Simulation summary

KB4N4 in P-6m2 was studied in r2SCAN+rVV10, where its plasma energy (minimum over polarisation directions) equals 1.50 eV, its intermediate-to-maximum principal plasma frequency ratio equals 1, its α_sol (flat surface) equals 58 %, its daylight transmittance at a film thickness of 10 nm equals 91 %, its plasmonic quality factor −ε1/ε2 at 1550 nm equals 5.14 and its reflectivity R(λ = 1550 nm) equals 63 %.
Within r²SCAN, AlNa2KF6 in R3 is found to have a magnetic moment per atom of 0.00 μB/atom.
Within r²SCAN, Ti2GdTlO6 in Cmc21 (remark: without LO-TO splitting) is found to have a top zone-centre optical mode of 812 cm⁻¹.
GaMgON in Pca21 was studied in r2SCANh, where its calculated smallest direct gap equals 3.39 eV, its calculated band-gap energy (incl. SOC) equals 3.38 eV, its density equals 4.43 g/cm³ and its ΔE vs. competing phases equals 134 meV per atom.
TiSnF6 in P1 was studied in r²SCAN, where its ΔEf equals -3.20 eV atom⁻¹.
Sc4ZrP5 in P63/mmc was studied in isotropic Eliashberg theory in PBEsol, where its isotropic Eliashberg Tc equals 1.2 K.
Sb4O4BrF3 in Pc was studied in Meep, on r2SCAN+rVV10 with the gap of HSE06, where its wire-grid polarizer extinction ratio at 193 nm equals 48.1 dB and its wire-grid transmission for the passed polarisation at 193 nm equals 28 %.
Within Boltzmann equation in PET-OMat, on a structure that the potential relaxed and DFT didn't, Cu2YGdO4 in P-3m1 (temperature: 300) is found to have a coherence (tunnelling) conductivity normalised to total κL at 300 K (BTE, MLIP force constants) of 1.18 %, a relative weight of the four-phonon channel in the scattering of phonons that carry heat, from MLIP-based Boltzmann transport at 300 K of 11.8 %, a phonon mean free path at 50% cumulative lattice thermal conductivity at 300 K (BTE, machine-learning potential) of 150.6 nm, a κL along a at 300 K (MLIP, BTE) of 13.31 W/m·K, a b-axis lattice thermal conductivity at 300 K (machine-learned interatomic potential, phonon BTE) of 13.31 W/m·K and a MLIP-based BTE lattice thermal conductivity along c at 300 K of 17.54 W/m·K.
GeSbTe in Pnna was studied in HSE06+D3, where its ΔEf equals 0.02 eV atom⁻¹.
AlScCO in P63mc was studied in HSE06 with spin-orbit coupling where it matters, over all directions, where its conduction-band effective mass equals 0.60 m₀.
Within r²SCAN, the Sr3GeN2(001) surface in P4/mbm is found to have a γ_surf of 0.71 J/m2.
the ScAgO2(10-10) surface in P63/mmc was studied in r²SCAN, where its IP equals 5.47 eV.
Within r²SCAN, Li2CdSiTe4 in I-4 is found to have a magnetic moment per atom of 0.00 μB/atom.
Within r²SCAN, the NiAs-type VTe(10-12) surface is found to have a γ_surf of 0.76 J/m2.
Mg2Zr2WO12B2 in C2 was studied in r²SCAN, where its elastic shear modulus equals 86 GPa and its elastic modulus (E) equals 220 GPa.
Within Boltzmann equation in r2SCAN, SrRu2H6 in Pnma (temperature: 300) is found to have a Tr(κL)/3 at 300 K from DFT (r2SCAN) and the Boltzmann transport equation of 4.35 W/m·K, a minimum over directions of the lattice thermal conductivity κl at 300 K from r2SCAN Boltzmann transport of 4.13 W/m·K, a r2SCAN Boltzmann-transport lattice thermal conductivity anisotropy (highest/lowest direction) at 300 K of 1.11, a mean relative phonon linewidth at 300 K (BTE, r2SCAN) of 7.50 % and an off-diagonal share of the lattice thermal conductivity at 300 K from r2SCAN Boltzmann transport of 7.00 %.
WNbLiO6 in P1 was studied in r2SCANh, where its magnetic moment per atom equals 0.00 μB/atom.
Within Boltzmann equation in the hybrid HSE06, with Se's mass set to 32.1, ordered ZnSe0.25S0.75 in R3m (temperature: 300, mass of: Se, mass: 32.1) is found to have a κC/(κP + κC) at T = 300 K (phonon BTE, HSE06, mass substitution on one element) of 1.00 %, a four-phonon scattering fraction for heat-carrying phonons at 300 K (BTE, HSE06, one element's mass changed) of 20.0 %, a Λ50% of κL accumulation (300 K, BTE, HSE06, one element's mass changed) of 293.4 nm, an a-axis phonon thermal conductivity κph at T = 300 K from HSE06 Boltzmann transport with one element's mass artificially changed of 28.15 W/m·K, a κL along b at 300 K (BTE, HSE06, one element's mass modified) of 28.15 W/m·K and a κ_lat,c (300 K, BTE, HSE06, mass substitution on one element) of 27.29 W/m·K.
Within HSE, N2H8K10LiZn6RhF28 in P1 is found to have a calculated band gap Eg of 4.64 eV.
Fe2Ba4Li2KH15 in P-3m1 (temperature: 300) was studied in r²SCAN, where its lattice thermal conductivity along the most conductive direction at 300 K (BTE, r2SCAN) equals 4.89 W/m·K, its isotopically pure average lattice thermal conductivity at 300 K (r2SCAN, BTE) equals 4.27 W/m·K, its Γ_4ph/Γ_total of heat-carrying phonons at 300 K (r2SCAN, BTE) equals 5.5 %, its phonon mean free path at which the normalized cumulative κL reaches 0.5 (BTE with r2SCAN, T = 300 K) equals 41.2 nm, its κph,a (300 K, r2SCAN BTE) equals 4.89 W/m·K and its κL along b at 300 K (r2SCAN, phonon BTE) equals 4.89 W/m·K.
Within GGA-PBEsol, CdPt5Ra4 in C2/m is found to have a ΔEf of -0.55 eV atom⁻¹.
Within r²SCAN, the CuCsGeSe3(100) surface in P4212 is found to have a γ_surf of 0.13 J/m2.
Within r2SCAN+rVV10, the NbSe2I2(001) surface in C2/m is found to have an IP of 5.42 eV.
ordered In0.5Ga0.5S in R3m was studied in HSE, where its volume equals 27.0 A^3/atom.
Ba2OSe in Pnma was studied in r2SCAN+rVV10, where its bulk modulus B equals 37 GPa.
Pb13Ga2Y5 in P2/m was studied in r²SCAN, where its minimum optical vibrational frequency equals 30 cm⁻¹, its maximum zone-center phonon frequency without the nonanalytic correction equals 136 cm⁻¹ and its ν(Y) for oscillation in unison with its own images equals 92 cm⁻¹.
Within r²SCAN, BeLi2GeS4 in Pc is found to have a volume of 18.5 A^3/atom.
Within r²SCAN, Mg2ErSeS2 in P-3m1 is found to have a density of 5.12 g/cm³, a ΔE vs. competing phases of 87 meV per atom and a N(EF) of 0.19 per eV per atom.
tetragonal LiBO2 (temperature: 300) was studied in r²SCAN, where its lattice thermal conductivity along the most conductive direction at 300 K (BTE, r2SCAN) equals 37.79 W/m·K, its isotopically pure average lattice thermal conductivity at 300 K (r2SCAN, BTE) equals 36.92 W/m·K, its Γ_4ph/Γ_total of heat-carrying phonons at 300 K (r2SCAN, BTE) equals 3.7 %, its phonon mean free path at which the normalized cumulative κL reaches 0.5 (BTE with r2SCAN, T = 300 K) equals 71.7 nm, its κph,a (300 K, r2SCAN BTE) equals 34.66 W/m·K and its κL along b at 300 K (r2SCAN, phonon BTE) equals 34.66 W/m·K.
As measured, RuB (P-6m2) has a bulk modulus of 261 GPa (powder). WC-type RuB was studied in r²SCAN, where its bulk modulus B equals 326 GPa.
Within r2SCAN+DMFT at 600 K with a fixed double counting, Mn4Dy3NaB16 in Pm (double counting: fixed, bands: r2scan, kelvin: 600) is found to have a relative resistivity variation (assumed scattering rate 1/τ → 0.1/τ) of 20 % and a paramagnetic DMFT electronic thermal conductivity at 600 K of 4.2 W/m·K.
Within r²SCAN, CoVSi in Pnma is found to have a max. atomic moment of 1.05 μB, a magnetization of 0.00 T and an energy of the lowest non-ferromagnetic order relative to the ferromagnetic state of -29 meV per magnetic atom.